Calculated properties

wurtzite zinc selenide (#186)
functional: HSE06@PBE
theoretical band gap: 2.40 eV
expt.: band gap 2.83 eV (wurtzite, 300 K, direct)

InGa2N3 (#44), (010) slab, 20.0 Å film
functional: rev-vdW-DF2
theoretical band gap: 0.65 eV

Hg2SSe (#156), (11-20) slab, 8.5 Å film
functional: GGA-PBEsol
theoretical band gap: 0.86 eV

3R-molybdenum diselenide, 2D sheet, 3 layers
functional: LDA+SOC
theoretical band gap: 0.85 eV
expt.: MoSe2 (3-layer polytype, R3m): optical gap 1.51 eV (nanostructure, 2 layers, photoluminescence)

calcium bromide chloride (#10)
functional: r²SCAN
theoretical band gap: 5.41 eV

copper chromium disulfide (#160), (11-20) slab, 3.5 Å film
functional: SCAN
theoretical band gap: 0.00 eV
expt.: CuCrS2 (R3m): band gap 0.83 eV (nanostructure, UV-vis-NIR absorption)

LaSi2TaO8 (#119), (100) slab, 3.4 Å film
functional: HSE06@PBE
theoretical band gap: 3.78 eV

GaAl2As3 (#156)
functional: HSE06@PBE
theoretical band gap: 1.86 eV

hexagonal La2O2S (P-3m1), (10-11) surface, 6.2 Å film
functional: PBEsol+D3(BJ)
theoretical band gap: 3.04 eV

D019 Ti3In (#194)
functional: PBE+SOC
theoretical band gap: 0.00 eV

CoNiCu (#44), (010) slab, 7.2 Å film
functional: GGA-PBE
theoretical band gap: 0.00 eV

M'-type lutetium tantalate
functional: HSE
theoretical band gap: 5.74 eV

corundum-type indium oxide, (0001) slab, 7.3 Å film
functional: HSE06@PBE
theoretical band gap: 2.96 eV
expt.: bulk In2O3 (corundum (α), R-3c): optical gap 3.7 eV

SrSnS2 (#14), (010) slab, 5.8 Å film
functional: HSE06@PBE
theoretical band gap: 2.39 eV

zinc-blende cadmium telluride
functional: GGA-PBEsol
theoretical band gap: 0.47 eV
expt.: band gap 1.5 eV (sphalerite, at Γ)

face-centered cubic rhodium, (311) slab, 11.4 Å film
functional: GGA-PBE
theoretical band gap: 0.00 eV
expt.: bulk Rh (Fm-3m): band gap 0 eV (a metal, no gap)

HfIn (Pnma), (010) surface, 4.1 Å film
functional: GGA-PBE
theoretical band gap: 0.00 eV

MnP-type platinum silicide, (010) slab, 5.5 Å film
functional: PW91
theoretical band gap: 0.00 eV
expt.: bulk PtSi (B31, Pnma): band gap 0 eV (a metal, no gap)

WMo2S6, sheet
functional: GGA-PBEsol
theoretical band gap: 1.60 eV

Al3PAs2 (#119)
functional: PBE+D3
theoretical band gap: 1.45 eV

magnesium silicon arsenide, (11-20)-oriented film, about 10 Å thick (on the ordered crystal's own axes), with Sb for the outermost As
functional: HSE
theoretical band gap: 0.82 eV

Ga5P2As3 (Imm2)
functional: GGA-PBEsol
theoretical band gap: 0.89 eV
expt.: GaAs0.6P0.4 (alloy, F-43m): band gap 1.91 eV (300 K)

3C-silicon carbide, (110) slab, 7.7 Å film, hydrogen-capped
functional: PBEsol+D3(BJ)
theoretical band gap: 1.95 eV
expt.: bulk SiC (3C, F-43m): band gap 2.39 eV (298 K)

diamond-cubic germanium
functional: PBE0
theoretical band gap: 0.97 eV

zirconia (#137)
functional: HSEsol
theoretical band gap: 5.63 eV
expt.: band gap 5.8 eV (tetragonal)

RbLiF2 (#15), (001) slab, 7.7 Å film
functional: HSE06@PBE
theoretical band gap: 7.06 eV

Sn2SSe (#166), (11-20) slab, 4.1 Å film
functional: HSE
theoretical band gap: 1.80 eV

ZnHgSTe (#156), (11-20) slab, 8.6 Å film
functional: PBE+D3
theoretical band gap: 1.50 eV

silicon (#12)
functional: GGA-PBEsol
theoretical band gap: 0.15 eV
expt.: Si (phase not stated): band gap 1.12 eV (near room temperature)

tantalum nitride, (11-20)-oriented film, about 7 Å thick, with Mo for the outermost Ta
functional: GGA-PBE
theoretical band gap: 0.00 eV

CdCrSe2 (#160), (11-20) slab, 6.2 Å film
functional: WC
theoretical band gap: 0.00 eV

In3GaAs2Sb2 (#8)
functional: AM05
theoretical band gap: 0.00 eV